DFT results

Within DFT (r2SCAN), O8SiTi3 (No. 121) (remark: with a line 69% as strong at 363 cm⁻¹) is found to have a strongest Raman line between 120 and 400 cm⁻¹ of 383 cm⁻¹.

corundum-type Mg4O9Ta2 was studied in DFT (r2SCAN) (remark: with a line 69% as strong at 380 cm⁻¹), where its strongest Raman line between 120 and 400 cm⁻¹ equals 327 cm⁻¹.

CLaO (No. 12) was studied in r²SCAN+rVV10 (remark: with a line 96% as strong at 214 cm⁻¹), where its strongest Raman line between 120 and 400 cm⁻¹ equals 357 cm⁻¹.

Within DFT (r2SCAN), Hf3Lu4O12 (No. 2) (remark: with a line 71% as strong at 392 cm⁻¹) is found to have a strongest Raman line between 120 and 400 cm⁻¹ of 373 cm⁻¹.

Lu2O3 (Ia-3) (window: 120 400) was studied in DFT (r2SCAN), where its strongest Raman line between 120 and 400 cm⁻¹ equals 393 cm⁻¹, its scattering efficiency of the strongest Raman line between 120 and 400 cm⁻¹ equals 94.9 10⁻⁹ per cm and steradian, its scattering efficiency of all the Raman lines between 120 and 400 cm⁻¹, longitudinal ones aside equals 105.8 10⁻⁹ per cm and steradian, its share of the strongest Raman line between 120 and 400 cm⁻¹ in the spectrum's area equals 64 % and its highest vibration at Γ, without the longitudinal shift equals 615 cm⁻¹. Experimentally, it has a highest zone-centre phonon of 612 cm⁻¹ (Raman).

Ca2SnO4 (calcium orthostannate) (No. 55) was studied in DFT (r2SCAN) (remark: with a line 70% as strong at 212 cm⁻¹), where its strongest Raman line between 120 and 400 cm⁻¹ equals 374 cm⁻¹.

Ba4Hf3O10 (No. 139) was studied in DFT (r2SCAN) (remark: with a line 76% as strong at 146 cm⁻¹), where its strongest Raman line between 120 and 400 cm⁻¹ equals 195 cm⁻¹.